LDA (VWN) predicts that TaCd₃ (Pm-3m) has an electronic density of states near the Fermi level (within about 0.2 eV) of 0.360 states/eV per atom and a mean Fermi velocity ⟨vF⟩ of 5.419 10⁵ m/s.

GFN1-xTB (tight binding) gives PtNi₃Si₄ (Cmc2₁) (-0.8% uniaxial strain parallel to [010]) (remark: doubtful: it relaxed to a cell whose proportions differ from the given one's by over 8%) an atomic volume of 15 Å³ per atom.

Experimentally, GaAs (P63mc) has a highest zone-centre phonon of 267 cm⁻¹ (nanostructure, Raman scattering at room temperature). DFT-PBE predicts that 2H-gallium arsenide (pressure: 0.5 GPa) (remark: without LO-TO splitting) has a highest Γ-point phonon frequency of 261 cm-1.

PBE+D3(BJ) predicts that bismuth triiodide (BiI₃) (P-3) (under biaxial strain of +3.6% in the (0001) plane) has a mh* (harmonic average over directions) of 3.182 mₑ, a strain energy per atom of 8.032 meV atom⁻¹ and an average of the two in-plane principal stresses (tension taken as positive) of 0.732 GPa.

DFT-PBEsol predicts that ordered Nb₀.₂₅Ta₀.₇₅ (P2/m) has an atomic volume of 18 Å³ per atom.

PET-OMat-S (machine-learned potential) predicts that RuMn3Se8 (R-3) has a lowest zone-center optical phonon frequency (negative if imaginary) of 130.7 cm-1.

GW (G0W0@PBE) gives InAl₂P₃ (P3m1) a theoretical E_gap of 1.9 eV.

EAM (force field) gives Fe₂Co₃Cu₃ (P4mm) (under biaxial strain of +3.6% in the (001) plane) a strain energy per atom of 5.261 meV atom⁻¹ and an average of the two in-plane principal stresses (tension taken as positive) of 1.599 GPa.

DFT-PBE gives LaCr₆Sn₅ (R-3m) a magnetic moment of 0.2 Bohr magnetons per atom.

SevenNet-l3i5 (machine-learned potential) predicts that CrZrN₂Cl (F222) has an enthalpy of formation of -0.7 eV per atom.

DFT-r2SCAN gives YSc4InN6 (C2/m) (+2.4% biaxial strain in the (001) plane) a mh* (harmonic average over directions) of 0.485 mₑ and an average of the two in-plane principal stresses (tension taken as positive) of 9.928 GPa.

PBE+D3(BJ) predicts that Sb₂SiO₅ (Imm2) (keeping the Sb₂CO₅ lattice) has an average nearest-neighbor distance ⟨dNN⟩ of 1.842 Å and an average of the 3 shortest interatomic distances from the Si site of 1.542 Å.

MACE-MPA-0 (machine-learned potential) gives In₂AlGaO₆ (Cm) a bulk modulus B of 132 GPa.

BLYP predicts that a free-standing 2D crystal of HfZrSe₂Te₂ has an electron affinity (EA) of 4.5 eV.

DFT-PBE predicts that Cd₂HgS₂Se (P3m1) has a c44 of 13.82 GPa, a polycrystalline Poisson's ratio ν (Hill average) of 0.356, a longitudinal sound speed in the polycrystalline material of 3.519 km/s, an isotropic aggregate VS of 1.661 km/s and a Debye characteristic temperature from elastic data of 184.5 K.

PW91 predicts that CFTSe (Cu₂FeSnSe₄) (Fmm2) has a magnetic moment of 0.0 Bohr magnetons per atom.

DFT-PBE gives CuZn4 (C2/m) (+2% uniaxial strain along [100]) a lattice parameter along the a axis of 16.97 Å, a lattice constant b of 2.728 Å, a lattice constant c of 6.405 Å, a crystallographic density Dx of 7.617 g/cm³, an average nearest-neighbor distance ⟨dNN⟩ of 2.622 Å and a d_min(Cu–first shell) of 2.606 Å.

DFT-PBEsol predicts that Lu₂GaAlS₅O (Cm) (keeping the In₂GaAlS₅O lattice) has an average nearest-neighbor distance ⟨dNN⟩ of 2.273 Å and a mean first-shell distance at the Lu site of 2.560 Å.

DFT-r2SCAN predicts that CdSnSi₂O₇ (C2) (remark: doubtful: it includes the strain energy of another functional's geometry) has an enthalpy of formation of -2.4 eV per atom.

DFT-PBE gives Sn4Ge9Si3 (Cm) a theoretical E_gap of 0.0 eV.

DFT-PBEsol gives ZrNbCN (P4/mmm) (ε = -1.5% along [001], all other strain components zero) (remark: without LO-TO splitting) a highest Γ-point phonon frequency of 594 cm-1.

rigid-ion Morse (force field) predicts that Ba₂ZrTiO₆ (Fm-3m) (remark: doubtful) has a relative energy E_rel (reference: Pmm2 structure) of -17.12 meV atom⁻¹.

rVV10 predicts that Co2CCl2 (P-3m1) has a magnetic moment of 0.4 Bohr magnetons per atom.

DFT-PBEsol predicts that Nb₂CN (R-3m) (under biaxial strain of -0.5% in the (10-10) plane) has an atomic volume of 11 Å³ per atom.

DFT-r2SCAN gives titanium orthosilicate (TiSiO₄) (P6₃mc) a crystallographic density Dx of 1.893 g/cm³, an average nearest-neighbor distance ⟨dNN⟩ of 1.648 Å, a lattice parameter along the a axis of 5.582 Å, a lattice constant c of 9.098 Å and an average of the 4 shortest interatomic distances from the Ti site of 1.798 Å.

In experiments on In0.5Al0.5N (alloy, wurtzite, P63mc), the optical gap is 2.56 eV (film, sputtered on sapphire, degenerate n-type 10^20-10^21 cm-3, Burstein-Moss shifted). GW (G0W0@PBE) predicts that ordered In₀.₅Al₀.₅N (P3m1) has a theoretical minimum direct band gap of 1.234 eV.

In the lab, unstrained Na2CO3 (C2/m) shows a volume of 11.52 Å³/atom (diffraction). MACE-MPA-0 (machine-learned potential) predicts that sodium carbonate (Na₂CO₃) (C2/m) (under biaxial strain of +3.6% in the (100) plane) has an atomic volume of 13 Å³ per atom.

In experiments on HgS (F-43m), the volume is 25.05 Å³/atom (diffraction). DFT-r2SCAN predicts that mercury sulfide (HgS) (P6₃mc) has an atomic volume of 26 Å³ per atom.

When unstrained LaSb (Fm-3m) is measured, the volume is 33.93 Å³/atom (diffraction). DFT-r2SCAN gives NaCl-type lanthanum antimonide (under biaxial strain of +1.5% in the (001) plane) an atomic volume of 36 Å³ per atom.

LDA (VWN) gives AgCrTe2 (R3m) a magnetic moment of 0.8 Bohr magnetons per atom.

PBE+U predicts that Co₂HfO₅ (Cmcm) has a magnetic moment of 0.0 Bohr magnetons per atom.

revPBE gives ordered Sn₀.₅Ge₀.₅O₂ (Cmmm) (under biaxial strain of +0.75% in the (001) plane) a theoretical minimum direct band gap of 0.984 eV.